Computed values

In2BiBr [Imm2], +2.25% biaxial strain in the (001) plane | PBEsol | V/N: 30.7 Å3/atom
MgS [No. 186], -1% biaxial strain in the (0001) plane | PBEsol | lattice strain Δd/d0 of the (0001) planes: 0.871 %
C, atomically thin sheet, -1.6% biaxial strain in its plane | r2SCAN | strain energy per atom: 18.99 meV per atom | mean normal membrane stress (tension positive): -7.428 N/m
YScIn2N4 [No. 8], +3% shear strain between [001] and [010] | optB88-vdW | strain energy per atom: 3.672 meV per atom | shear stress: 2.971 GPa
GeSSe, sheet, +3% biaxial strain in its plane | LDA | calculated band gap: 0.22 eV
Fe2Pt3PdNi2 [No. 25] | PBE | average DOS within approximately ±0.2 eV of the Fermi level: 0.848 states/eV per atom | spin polarization P close to the Fermi level: -51.28 % | largest on-site spin moment: 3.157 Bohr magnetons
Te [No. 221], at 1.5 GPa | PBEsol | V/N: 30.6 Å3/atom [measured: Te (P3121) at ambient pressure: volume 33.99 Å³/atom (diffraction)]
SnZrS2Se2, atomically thin sheet | HSE03 | calculated band gap: 0.24 eV
La2O2Se [P-3m1], -2% uniaxial strain along [0001] | PBEsol | CBM effective mass: 0.84 m₀
SnSe2, atomically thin sheet, +1.2% biaxial strain in its plane | LDA | minimum optical phonon frequency ω_min at the Γ point (imaginary modes negative): 110.6 cm-1
Ta2MoGa [No. 225], on the lattice of Ta2MoHg | PET-MAD-S 1.6 (machine-learned potential) (remark: without LO-TO splitting) | highest phonon wavenumber at q = 0 (without LO–TO splitting): 175 cm-1
Ga3AlP4 [No. 38], -2% biaxial strain in the (001) plane | PW91 | orientationally averaged effective hole mass (harmonic average): 0.231 m₀ | strain energy per atom: 7.104 meV per atom | average in-plane normal stress (+ tensile, − compressive): -2.770 GPa
WMoS2Se2 [No. 6] | LDA | average ε∞: 13.44 | orientationally averaged refractive index in the long-wavelength limit: 3.666
W4S5Se3 [No. 6] | GFN1-xTB (tight binding) | V/N: 17.7 Å3/atom
InTiF4 [No. 215] | PBEsol | V/N: 22.0 Å3/atom
Re2S3Te [No. 44] | LDA | average DOS within approximately ±0.4 eV of the Fermi level: 0.480 states/eV per atom